Simulation summary

With r2SCAN, we obtain for Al1 Fe1 Rh1 Ti1 (F-43m) (at 300 K) a frequency below which heat is carried in 100 nm grains (50%) of 154 cm-1 and a frequency below which heat is carried in 100 nm grains (90%) of 279 cm-1.
With r2SCAN, we obtain for marcasite-type cobalt diselenide a volume of 17 Å³/atom. As measured, CoSe2 (Pa-3) has a volume of 16.76 Å³/atom (diffraction).